Simulation summary

| Crystal | Space group | System | experimental value | Method | Result |
|---|---|---|---|---|---|
| tetragonal NbP | #109 | - | a = 3.335, c = 11.379 Å (non-centrosymmetric tetragonal, 300 K, powder XRD) | PBE | lattice parameter along the a axis 3.342 Å; unit-cell parameter c 11.45 Å |
| cubic Al3Rh | #221 | manganese at the rhodium position, on 1 of 8 sublattice sites | - | PBEsol | lattice parameter along the a axis 3.839 Å; mean distance between the dopant and its 12 nearest neighbours 2.693 Å; relative change in volume per atom -0.268 % |